{"formula": "monoclinic ordered Mg0.625Zn0.375S0.5Se0.5", "sg": "Cm, no. 8", "case": "fixed Cd5Zn3S4Se4 cell", "xc": "revTPSS", "direction-averaged hole mass mh (harmonic mean) [m_e]": 0.543}
{"formula": "monoclinic PbSnCl4", "sg": "C2/m, no. 12", "xc": "GLLB-SC", "remark": "doubtful", "direction-averaged hole mass mh (harmonic mean) [m_e]": 4.039}
{"formula": "PbGeZrTiO6", "sg": "Pmm2", "case": "on the lattice of SnPbZrTiO6", "xc": "PBEsol", "direction-averaged hole mass mh (harmonic mean) [m_e]": 0.697}
{"formula": "In2SeS", "sg": "Pm", "xc": "PBE+D3(BJ)", "direction-averaged hole mass mh (harmonic mean) [m_e]": 0.167}
{"formula": "Na5LiF6", "sg": "C2/m", "case": "-1.5% uniaxial strain along [100]", "xc": "PBE", "remark": "doubtful", "direction-averaged hole mass mh (harmonic mean) [m_e]": 2.598}
{"formula": "trigonal ordered In0.25Ga0.75N", "sg": "P3m1, no. 156", "xc": "PBE", "direction-averaged hole mass mh (harmonic mean) [m_e]": 0.340}
{"formula": "Sr2SbCl", "sg": "P3m1", "xc": "PBE", "remark": "doubtful", "direction-averaged hole mass mh (harmonic mean) [m_e]": 0.930}
{"formula": "MoSeTe", "case": "two-dimensional crystal, uniaxially strained in-plane by +1.5%, normal to a shortest lattice vector, remaining dimensions unchanged", "xc": "PBEsol", "remark": "doubtful", "direction-averaged hole mass mh (harmonic mean) [m_e]": 0.786}
{"formula": "hexagonal ordered InGa0.5Al0.5S3", "sg": "P-6m2, no. 187", "case": "P = 2 GPa", "xc": "r2SCAN", "remark": "doubtful", "direction-averaged hole mass mh (harmonic mean) [m_e]": 1.014}
{"formula": "tetragonal GaGeTaO6", "sg": "P4_2nm, no. 102", "case": "P = 7.5 GPa", "xc": "PBE", "direction-averaged hole mass mh (harmonic mean) [m_e]": 1.643}
{"formula": "Mo4S3Se4Te", "sg": "Pm", "xc": "PBE+D3(BJ)", "direction-averaged hole mass mh (harmonic mean) [m_e]": 0.932}
{"formula": "tetragonal Cs3HI2", "sg": "P4/mmm, no. 123", "xc": "PBE+D3", "direction-averaged hole mass mh (harmonic mean) [m_e]": 2.327}
{"formula": "thortveitite-type In2Ge2O7", "sg": "C2/m", "case": "+1.2% biaxial strain in the (010) plane", "xc": "PBE+D3", "direction-averaged hole mass mh (harmonic mean) [m_e]": 1.120}
{"formula": "trigonal GaAl2N3", "sg": "P3m1, no. 156", "case": "+3% [11-20]/[1-100] shear strain", "xc": "r2SCAN", "remark": "doubtful", "direction-averaged hole mass mh (harmonic mean) [m_e]": 0.617}
{"formula": "α-CsPbBr3", "case": "+0.75% [001]/[110] shear strain", "xc": "PBEsol", "direction-averaged hole mass mh (harmonic mean) [m_e]": 0.137, "strain energy [meV atom⁻¹]": 0.028, "shearing stress (τ) [GPa]": 0.030, "measured": "unstrained CsPbBr3 (Pnma): hole mass 0.26 m_e (angle-resolved photoelectron spectroscopy)"}
{"formula": "cubic ordered Mg0.75Cd0.25O", "sg": "Pm-3m, no. 221", "xc": "r2SCAN", "remark": "doubtful", "direction-averaged hole mass mh (harmonic mean) [m_e]": 0.732}
{"formula": "Si3Ge3N8", "sg": "Pm", "case": "-0.5% biaxial strain in the (001) plane", "xc": "PBE", "remark": "doubtful", "direction-averaged hole mass mh (harmonic mean) [m_e]": 1.361}
{"formula": "monoclinic NaAgLi2H8N4", "sg": "C2, no. 5", "case": "uniaxially strained by +3.6% along [001], zero transverse strain", "xc": "PBEsol", "direction-averaged hole mass mh (harmonic mean) [m_e]": 1.742, "strain energy [meV atom⁻¹]": 0.409, "longitudinal stress in uniaxial tension (+) or compression (−) [GPa]": 0.771}
{"formula": "orthorhombic Y2OSe2", "sg": "Pnma, no. 62", "xc": "revPBE", "direction-averaged hole mass mh (harmonic mean) [m_e]": 0.679}
{"formula": "hexagonal Al3Ta3N8", "sg": "P-6, no. 174", "case": "P = 15 GPa", "xc": "LDA", "remark": "doubtful", "direction-averaged hole mass mh (harmonic mean) [m_e]": 1.456}
{"formula": "HgAl2Te4", "sg": "I-4", "xc": "PBEsol", "direction-averaged hole mass mh (harmonic mean) [m_e]": 0.237}
{"formula": "tetragonal Cs2LiInCl6", "sg": "P4/mmm, no. 123", "xc": "r2SCAN", "direction-averaged hole mass mh (harmonic mean) [m_e]": 1.764}
{"formula": "monoclinic ordered Sc0.5In0.25Al0.25N", "sg": "C2/m, no. 12", "case": "+1.6% [100] uniaxial strain", "xc": "PBEsol", "remark": "doubtful: the k-points may have missed a band edge, or a crossing of bands", "direction-averaged hole mass mh (harmonic mean) [m_e]": 0.636}
{"formula": "Cd2As3I", "sg": "C2/c", "case": "+1.5% biaxial strain in the (001) plane", "xc": "PBE", "direction-averaged hole mass mh (harmonic mean) [m_e]": 0.498}